Compound; Symmetry; Method; Result; experiment
orthorhombic AgPtPS2; Cmc21, No. 36; r2SCAN meta-GGA; "most intense Raman peak 345 cm⁻¹; area % of the strongest Raman peak 54; absolute Raman efficiency of the dominant peak 30000 ×10⁻⁹ per cm per sr; spectrally integrated Raman efficiency (all bands) 55000 ×10⁻⁹ per cm per sr; average electronic contribution to the dielectric constant 14.00"; -
trigonal Y6MgSi2S14; P3, No. 143; r2SCAN meta-GGA; "most intense Raman peak 403 cm⁻¹; area % of the strongest Raman peak 28; absolute Raman efficiency of the dominant peak 360 ×10⁻⁹ per cm per sr; spectrally integrated Raman efficiency (all bands) 1300 ×10⁻⁹ per cm per sr; average electronic contribution to the dielectric constant 6.39"; -
tetragonal LiReO2F4; P-421m, No. 113; r2SCAN+rVV10 and r2SCAN; "most intense Raman peak 1064 cm⁻¹; area % of the strongest Raman peak 28; absolute Raman efficiency of the dominant peak 140 ×10⁻⁹ per cm per sr; spectrally integrated Raman efficiency (all bands) 510 ×10⁻⁹ per cm per sr; average electronic contribution to the dielectric constant 2.63"; -
SrSc2Si3O10; P21/m; r2SCAN meta-GGA; "most intense Raman peak 362 cm⁻¹; area % of the strongest Raman peak 8; absolute Raman efficiency of the dominant peak 15 ×10⁻⁹ per cm per sr; spectrally integrated Raman efficiency (all bands) 180 ×10⁻⁹ per cm per sr; average electronic contribution to the dielectric constant 3.18"; -
hexagonal iron gallium germanide Fe3GaGe2; P6/mmm, No. 191; r2SCAN meta-GGA; most intense Raman peak 164 cm⁻¹; -
orthorhombic mercury zinc selenide HgZn3Se4; Pmn21, No. 31; r2SCAN+rVV10 and r2SCAN; "most intense Raman peak 170 cm⁻¹; area % of the strongest Raman peak 36; absolute Raman efficiency of the dominant peak 610 ×10⁻⁹ per cm per sr; spectrally integrated Raman efficiency (all bands) 1700 ×10⁻⁹ per cm per sr; average electronic contribution to the dielectric constant 7.17"; -
orthorhombic lanthanum zirconium oxide La2Zr2O7; Cmc21, No. 36; r2SCAN meta-GGA; "most intense Raman peak 348 cm⁻¹; area % of the strongest Raman peak 12; absolute Raman efficiency of the dominant peak 76 ×10⁻⁹ per cm per sr; spectrally integrated Raman efficiency (all bands) 620 ×10⁻⁹ per cm per sr; average electronic contribution to the dielectric constant 4.41"; -
orthorhombic Cd4OS3; Pmn21, No. 31; r2SCAN meta-GGA; "most intense Raman peak 166 cm⁻¹; area % of the strongest Raman peak 51; absolute Raman efficiency of the dominant peak 220 ×10⁻⁹ per cm per sr; spectrally integrated Raman efficiency (all bands) 440 ×10⁻⁹ per cm per sr; average electronic contribution to the dielectric constant 5.58"; -
hexagonal sodium tungsten phosphide Na6WP4; P63mc, No. 186; r2SCAN meta-GGA; "most intense Raman peak 165 cm⁻¹; area % of the strongest Raman peak 23; absolute Raman efficiency of the dominant peak 780 ×10⁻⁹ per cm per sr; spectrally integrated Raman efficiency (all bands) 3400 ×10⁻⁹ per cm per sr; average electronic contribution to the dielectric constant 5.68"; -
orthorhombic potassium gold antimonide K2AuSb; Cmcm, No. 63; r2SCAN+rVV10 and r2SCAN; "most intense Raman peak 109 cm⁻¹; area % of the strongest Raman peak 32; absolute Raman efficiency of the dominant peak 2100 ×10⁻⁹ per cm per sr; spectrally integrated Raman efficiency (all bands) 6400 ×10⁻⁹ per cm per sr; average electronic contribution to the dielectric constant 6.99"; -
akimotoite (MgSiO3); R-3; r2SCAN meta-GGA; "most intense Raman peak 796 cm⁻¹; area % of the strongest Raman peak 57; absolute Raman efficiency of the dominant peak 14 ×10⁻⁹ per cm per sr; spectrally integrated Raman efficiency (all bands) 25 ×10⁻⁹ per cm per sr; average electronic contribution to the dielectric constant 3.00"; MgSiO3 (Pbca): electronic permittivity 2.69 (along b, 60 K, polarised infrared reflectance)
MgGa2TiO6; R3; r2SCAN meta-GGA; "most intense Raman peak 703 cm⁻¹; area % of the strongest Raman peak 16; absolute Raman efficiency of the dominant peak 87 ×10⁻⁹ per cm per sr; spectrally integrated Raman efficiency (all bands) 540 ×10⁻⁹ per cm per sr; average electronic contribution to the dielectric constant 4.38"; -
tetragonal copper indium aluminum sulfide Cu2InAlS4; I-42m, No. 121; r2SCAN meta-GGA; "most intense Raman peak 313 cm⁻¹; area % of the strongest Raman peak 60; absolute Raman efficiency of the dominant peak 6400 ×10⁻⁹ per cm per sr; spectrally integrated Raman efficiency (all bands) 11000 ×10⁻⁹ per cm per sr; average electronic contribution to the dielectric constant 6.86"; -
BaCu2SnSeS3; P1; r2SCAN+rVV10 and r2SCAN; "most intense Raman peak 324 cm⁻¹; area % of the strongest Raman peak 31; absolute Raman efficiency of the dominant peak 11000 ×10⁻⁹ per cm per sr; spectrally integrated Raman efficiency (all bands) 35000 ×10⁻⁹ per cm per sr; average electronic contribution to the dielectric constant 7.03"; -
orthorhombic lutetium zirconium oxide Lu2ZrO5; Cmcm, No. 63; r2SCAN meta-GGA; "most intense Raman peak 581 cm⁻¹; area % of the strongest Raman peak 17; absolute Raman efficiency of the dominant peak 61 ×10⁻⁹ per cm per sr; spectrally integrated Raman efficiency (all bands) 350 ×10⁻⁹ per cm per sr; average electronic contribution to the dielectric constant 3.71"; -
orthorhombic strontium yttrium oxide SrY2O4; Cmcm, No. 63; r2SCAN meta-GGA; "most intense Raman peak 361 cm⁻¹; area % of the strongest Raman peak 22; absolute Raman efficiency of the dominant peak 32 ×10⁻⁹ per cm per sr; spectrally integrated Raman efficiency (all bands) 150 ×10⁻⁹ per cm per sr; average electronic contribution to the dielectric constant 3.82"; -
tetragonal calcium aluminum oxide Ca3Al2O6; I4/mmm, No. 139; r2SCAN meta-GGA; "most intense Raman peak 779 cm⁻¹; area % of the strongest Raman peak 39; absolute Raman efficiency of the dominant peak 33 ×10⁻⁹ per cm per sr; spectrally integrated Raman efficiency (all bands) 87 ×10⁻⁹ per cm per sr; average electronic contribution to the dielectric constant 3.38"; -
orthorhombic potassium copper niobium sulfide KCu2NbS4; Ama2, No. 40; r2SCAN meta-GGA; "most intense Raman peak 408 cm⁻¹; area % of the strongest Raman peak 20; absolute Raman efficiency of the dominant peak 740 ×10⁻⁹ per cm per sr; spectrally integrated Raman efficiency (all bands) 3600 ×10⁻⁹ per cm per sr; average electronic contribution to the dielectric constant 5.01"; -
monoclinic CdZnTeSe; Cc, No. 9; r2SCAN+rVV10 and r2SCAN; "most intense Raman peak 59 cm⁻¹; area % of the strongest Raman peak 33; absolute Raman efficiency of the dominant peak 330 ×10⁻⁹ per cm per sr; spectrally integrated Raman efficiency (all bands) 1000 ×10⁻⁹ per cm per sr; average electronic contribution to the dielectric constant 7.17"; -
gittinsite (CaZrSi2O7); -; r2SCAN meta-GGA; "most intense Raman peak 545 cm⁻¹; area % of the strongest Raman peak 13; absolute Raman efficiency of the dominant peak 17 ×10⁻⁹ per cm per sr; spectrally integrated Raman efficiency (all bands) 130 ×10⁻⁹ per cm per sr; average electronic contribution to the dielectric constant 3.17"; -
tetragonal barium strontium magnesium fluoride BaSrMg2F8; I-4, No. 82; r2SCAN meta-GGA; "most intense Raman peak 450 cm⁻¹; area % of the strongest Raman peak 16; absolute Raman efficiency of the dominant peak 2.9 ×10⁻⁹ per cm per sr; spectrally integrated Raman efficiency (all bands) 18 ×10⁻⁹ per cm per sr; average electronic contribution to the dielectric constant 2.08"; -
orthorhombic magnesium indium niobium nitride Mg2InNbN4; Pmn21, No. 31; r2SCAN meta-GGA; "most intense Raman peak 550 cm⁻¹; area % of the strongest Raman peak 24; absolute Raman efficiency of the dominant peak 220 ×10⁻⁹ per cm per sr; spectrally integrated Raman efficiency (all bands) 940 ×10⁻⁹ per cm per sr; average electronic contribution to the dielectric constant 5.45"; -
rhombohedral Cu3NbSeS3; R3m, No. 160; r2SCAN meta-GGA; "most intense Raman peak 416 cm⁻¹; area % of the strongest Raman peak 27; absolute Raman efficiency of the dominant peak 1200 ×10⁻⁹ per cm per sr; spectrally integrated Raman efficiency (all bands) 4400 ×10⁻⁹ per cm per sr; average electronic contribution to the dielectric constant 6.35"; -
rhombohedral strontium scandium oxide Sr3Sc4O9; R3, No. 146; r2SCAN meta-GGA; "most intense Raman peak 396 cm⁻¹; area % of the strongest Raman peak 10; absolute Raman efficiency of the dominant peak 23 ×10⁻⁹ per cm per sr; spectrally integrated Raman efficiency (all bands) 220 ×10⁻⁹ per cm per sr; average electronic contribution to the dielectric constant 4.01"; -